Computed values

Compound & Space group & Method & Formation energy [eV/atom] & lab value \\
\hline
TcSrO3 & #36 & DFT-r2SCAN & -2.42 & - \\
TlK3At4 & #194 & r2SCAN+rVV10 & -1.16 & - \\
Au2PtCs4 & #62 & DFT-r2SCAN & -0.26 & - \\
VO(AsO4) & Cc & DFT-r2SCAN & -1.79 & - \\
Nb3Hf5 & #51 & DFT-r2SCAN & 0.01 & - \\
B1 BaS & - & DFT-r2SCAN & -2.43 & formation enthalpy = -460 kJ/mol, or -2.384 eV/atom (298 K, tabulated standard enthalpy) \\
GaTaZrHf2Si & #5 & DFT-r2SCAN & -0.60 & - \\
Ti2NbO5 & Cc & r2SCAN+U & -3.03 & - \\
BiAlMnSc2 & #129 & r2SCAN+rVV10 & -0.48 & - \\
Ni7B & #62 & DFT-r2SCAN & -0.06 & - \\
RuRh2Te6 & #62 & r2SCAN+rVV10 & -0.45 & - \\
MoAu4Te4 & #2 & r2SCAN+rVV10 & -0.06 & - \\
FeO(OH) & R3m & r2SCAN+U+rVV10 & -1.44 & FeO(OH) (goethite, Pnma): formation enthalpy = -568.2 kJ/mol (298 K) \\
RuRaO4 & #141 & DFT-r2SCAN & -1.74 & - \\
Ta3N4 & #62 & DFT-r2SCAN & -1.32 & - \\
Zn3Ir4RuMg2Y2 & #6 & DFT-r2SCAN & -0.54 & - \\